We ran AM05 on NaI (Fm-3m) and found that its calculated direct band gap is 3.62 eV. In experiments on it, the band gap is 5.9 eV (at an uncertain temperature).